Simulation summary

Sc6ZnBi2 in P-62m, no. 189, (10-10) slab, 6.7 Å thin film
functional: BEEF-vdW
calculated E_gap: 0.00 eV

MnFe3Co2 in Cmmm, (010) surface, 11.9 Å film
functional: hybrid DFT (HSE06)
calculated E_gap: 0.00 eV

Pt5Ge in C2/m, no. 12
functional: hybrid DFT (HSE06)
calculated E_gap: 0.00 eV

Cu2GeS2Se in Imm2, no. 44, (010) slab, 22.4 Å thin film
functional: r²SCAN+D3(BJ)
remark: doubtful: the gap is so narrow that the bands may be crossed or inverted
calculated E_gap: 0.06 eV

chalcopyrite silver aluminium diselenide in I-42d, no. 122
functional: DD-r²SCANH
calculated E_gap: 2.61 eV
lab value: band gap = 2.55 eV

LaCu2InO4 in P-3m1, (11-20) surface, 9.0 Å film
functional: hybrid DFT (HSE06)
calculated E_gap: 1.82 eV

ScOsGe in P-62m, no. 189, (10-10) slab, 18.0 Å thin film
functional: r²SCAN+SOC
calculated E_gap: 0.00 eV

ferrous niobate (FeNb2O6) in C2/m, no. 12, (001) slab, 6.0 Å thin film
functional: hybrid DFT (HSE06)
calculated E_gap: 3.03 eV
lab value: bulk FeNb2O6 (columbite, Pbcn): optical gap = 2.08 eV (Fe2+ to Nb5+ charge-transfer transition)

RuRh2Pd in R-3m, (11-20) surface, 8.0 Å film
functional: HSE12
calculated E_gap: 0.00 eV

lead(II) titanate (PbTiO3) in C2/m, no. 12, (010) slab, 7.6 Å thin film
functional: r²SCAN+rVV10
calculated E_gap: 2.73 eV

Cu2HgSiS3Se in Cm, (010) surface, 3.9 Å film
functional: HSE12s+SOC
calculated E_gap: 2.26 eV

ZrW2Cr2MoN6 in P312, no. 149
functional: PBEsol+DMFT
calculated E_gap: 0.00 eV

ScPdAg in Cmcm, no. 63
functional: hybrid DFT (HSE06)
calculated E_gap: 0.00 eV

MoIr5 in C2/m, no. 12, (110) slab, 10.4 Å thin film
functional: hybrid DFT (HSE06)
calculated E_gap: 0.00 eV

CoAu2Zn5, film with its surfaces parallel to the (100) planes, roughly 8 angstroms thick, using the ordered phase's crystallographic axes
functional: hybrid DFT (HSE06)
calculated E_gap: 0.00 eV

double perovskite La2MnNiO6 in P2_1/c, no. 14, (010) slab, 8.1 Å thin film
functional: HSEsol
calculated E_gap: 2.22 eV
lab value: bulk La2MnNiO6 (monoclinic B-site ordered double perovskite, P21/c): band gap = 1.42 eV (ceramic, UV-visible absorption)